Simulation summary

* wurtzite ZnS [P63mc], -2.4% uniaxial strain along [11-20]: PBEsol+D3(BJ) electron effective mass 0.18 mₑ; vs measured: unstrained ZnS (P63mc): electron mass = 0.28 m_e (experimental value quoted from Madelung's 1992 compilation)
* TaNbO5 [P2/m, #10], biaxially strained by +0.75% in the (001) plane: GGA-PBEsol (remark: doubtful) hole effective mass m_h* harmonically averaged over directions 2.054 mₑ
* Pt2SnSi [Pmc21]: GGA-PBEsol formation enthalpy -0.57 eV atom⁻¹
* MgHg2N2 [I4/mcm, #140]: RPBE (remark: doubtful: it includes the strain energy of another functional's geometry) energy relative to the P-3m1 phase 607.2 meV per atom
* PbCdI4 [P4/mmm, #123]: GGA-PBE (remark: without LO-TO splitting) highest Γ-point phonon frequency 101 cm-1
* PbMg3Se2Te2 [Pm, #6], lattice parameters set to PbCd3Se2Te2 values: GGA-PBE average nearest-neighbor distance 2.752 angstrom, average of the 4 shortest interatomic distances from the Mg site 2.778 angstrom
* MgPb3ZnTe5 [Cm, #8]: SevenNet-l3i5 (machine-learned potential) formation enthalpy -0.44 eV atom⁻¹
* ordered In0.5Ga0.5N [R3m, #160]: CHGNet 0.3.0 (machine-learned potential) wavenumber of the lowest-lying optical phonon at the Brillouin zone centre (negative if imaginary) 85.25 cm-1
* AuPdSi2 [Cmcm]: PET-OMat-S (machine-learned potential) (remark: doubtful: it relaxed to a cell whose proportions differ from the given one's by over 8%) formation enthalpy -0.09 eV atom⁻¹
* ordered Ba0.5Sr0.5TiO3 [Amm2, #38]: WC electron effective mass 0.57 mₑ
* La2YTaO7 [Cmmm], at 10 GPa: GGA-PBEsol volume per atom 13.5 A^3/atom
* ordered AgInSe0.5Te1.5 [Amm2, #38]: PBE+D3(BJ) (remark: doubtful: it includes the strain energy of another functional's geometry) ΔE vs. C2 order 57.94 meV per atom